DFT results

* aluminium antimonide, at 8 GPa: DFT (PBE) mean atomic volume 26.6 Å3/atom [expt.: AlSb (F-43m) at ambient pressure: volume 28.86 Å³/atom (diffraction)]
* Ge5Si [P3m1], +2.25% biaxial strain in the (11-20) plane: GFN1-xTB (tight binding) mean atomic volume 24.7 Å3/atom
* copper dialuminide [P4/mmm]: DFT (PBEsol) mean atomic volume 15.8 Å3/atom [expt.: CuAl2 (I4/mcm): volume 14.96 Å³/atom (diffraction)]
* HgTe4Zn3 [P-43m]: PET-OMAD-S (machine-learned potential) mean atomic volume 29.6 Å3/atom
* niggliite (PtSn): r2SCAN meta-GGA mean atomic volume 20.2 Å3/atom [expt.: volume 19.78 Å³/atom (diffraction)]
* Al2CuPt [P-6m2]: DFT-LDA mean atomic volume 13.9 Å3/atom
* GeMg4Sn [P4/mmm]: DFT-LDA mean atomic volume 22.6 Å3/atom
* fluorite-type cobalt disilicide, at 5 GPa: DFT (PBE) mean atomic volume 12.5 Å3/atom [expt.: CoSi2 (Fm-3m) at ambient pressure: volume 12.87 Å³/atom (diffraction)]
* Ta [Im-3m]: DFT (PBEsol) mean atomic volume 17.6 Å3/atom [expt.: volume 18.01 Å³/atom (diffraction)]
* hexagonal lanthanum oxysulphide [P-3m1], +2.4% biaxial strain in the (0001) plane: DFT (PBEsol) mean atomic volume 19.8 Å3/atom [expt.: unstrained La2O2S (P-3m1): volume 19.70 Å³/atom (diffraction)]
* hexagonal SnTi3: DFT (PBEsol) mean atomic volume 17.4 Å3/atom
* O3-NaCoO2 [R-3m]: DFT (PBEsol) mean atomic volume 9.3 Å3/atom